Task: estimate the SCAN result for the neutral Ge vacancy (V_Ge) (site 3 of 4) in Ge2Si5 in Cm (42-atom cell).
Answer: computed largest spacing between adjacent energy levels near the Fermi level 0.211 eV and computed energy gap between occupied and unoccupied states 0.000 eV

Q: What does r2SCAN meta-GGA give for the (100) surface plane of CoPdGe in P4/nmm (8.9 Å film)?
A: The density of states N(E) averaged over approximately EF ± 0.2 eV is 0.485 states/eV per atom, the spin polarisation of the electronic states near the Fermi level is -26.62 % and the largest atomic spin magnetic moment is 1.724 μB.

Q: What does DFT (PBEsol) give for the (11-20) surface of TiAlN2 in P3m1 (4.7 Å film)?
A: The work function φ is 3.22 eV.

Q: What does rev-vdW-DF2 give for a Ta-on-Nb substitution (Ta_Nb) in copper niobium selenide in P-42m (under -3% of biaxial strain in the (001) plane (on the ordered crystal's own axes), 1 in 4)?
A: The computed largest spacing between adjacent energy levels near the Fermi level is 1.204 eV and the computed energy gap between occupied and unoccupied states is 1.204 eV.
When undoped Cu3NbSe4 (P-43m) is measured, the band gap is 2.14 eV (powder, optical absorption).

Task: estimate the r2SCAN meta-GGA result for the (10-10) surface plane of lithium hexafluorostannate in P-31m (8.7 Å film).
Answer: E_vac − E_VBM 9.33 eV

Task: estimate the DFT (PBEsol) result for the (010) surface plane of WMoSi4 in Cmmm (3.9 Å film).
Answer: work function φ 4.63 eV

Task: estimate the DFT (PBEsol) result for the (11-20) surface plane of ZnSnAsSb in R3m (10.6 Å film).
Answer: computed Eg 0.36 eV

Task: estimate the PBE+D3(BJ) result for a P-on-S substitution (P_S) (site 1 of 4) in WMoS2Se2 in P3m1 (1 in 12).
Answer: cell length a 3.219 angstrom, cell parameter along the c axis 24.67 angstrom, average distance from the dopant site to its 3 nearest neighbors 2.403 angstrom and volume change per atom -0.456 %

Task: estimate the PET-OMat-S (machine-learned potential) result for Ni2AlAs in Pmn2_1.
Answer: formation energy from the elements -0.40 eV/atom

Q: What does DFT (PBEsol) give for Zr2GaBi in Amm2?
A: The formation energy from the elements is -0.42 eV/atom.

Task: estimate the HSE06 hybrid DFT result for the (11-20) surface of YAgF4 in R-3m (7.9 Å film).
Answer: E_vac − E_VBM 7.55 eV

Q: What does PET-OMAD-S (machine-learned potential) give for the (010) surface plane of Nb4As3P in Cm (3.4 Å film)?
A: The γ_surf is 2.03 J/m^2.

Task: estimate the r2SCAN+rVV10 result for the (11-20) surface of Y2C electride in R-3m (5.3 Å film) (remark: doubtful: it includes the strain energy of another functional's geometry).
Answer: γ_surf 1.63 J/m^2

Q: What does DFT-LDA give for Cd3MgZn2Te6 in P31m (remark: doubtful: it includes the strain energy of another functional's geometry)?
A: The formation energy referenced to the P3m1 phases of CdZnTe2 and CdMgTe2 is -1.295 meV per atom.

Q: What does MACE-MPA-0+D3(BJ) (machine-learned potential) give for the (001) surface of K2MnF4 in I4/mmm (19.7 Å film)?
A: The γ_surf is 0.27 J/m^2.

Q: What does DFT (PBEsol) give for Sn2SiGe3N8 in Pm?
A: The volume is 13.2 Å³ per atom.

Q: What does WC give for the neutral Mg vacancy (V_Mg) in MgZnO2 in R-3m (32-atom cell, from the pure elements) (remark: doubtful: it includes the strain energy of another functional's geometry)?
A: The formation energy is 8.09 eV.

Q: What does DFT (PBE) give for Pb substituting for Sb (5-fold site) in LaPd2Sb2 in P4/nmm (12.5% Pb)?
A: The density of states N(E) averaged over approximately EF ± 0.4 eV is 0.454 states/eV per atom.

Q: What does DFT-LDA give for the (010) surface plane of Ge2BiSbTe5 in Cm (6.1 Å film) (remark: doubtful: it includes the strain energy of another functional's geometry)?
A: The γ_surf is 0.24 J/m^2.

Task: estimate the optB88-vdW result for the (100) surface plane of HfZrGe2 in Pmmn (4.0 Å film).
Answer: density of states N(E) averaged over approximately EF ± 0.2 eV 1.026 states/eV per atom

Task: estimate the DFT (PBEsol) result for the (110) surface plane of Ti2GeSi3 in C222_1 (17.9 Å film).
Answer: work function φ 4.83 eV

Q: What does HSE06 hybrid DFT give for BaSrMn2O6 in P-6m2 (remark: not the ground state)?
A: The magnetic moment per atom is 0.60 Bohr magnetons per atom.

Q: What does EAM (force field) give for NiPd in R-3m?
A: The volume is 13.2 Å³ per atom.

Task: estimate the DFT (PBEsol) result for Mg2Zn3O5 in I-4m2.
Answer: C13 122.0 GPa, C33 157.4 GPa and C44 69.55 GPa